Computed values

Crystal, Space group, Method, Average volume per atom [Å³/atom], experiment
pyroxmangite (MnSiO3), P-1, r²SCAN+U, 11.6, volume 11.60 Å³/atom (diffraction)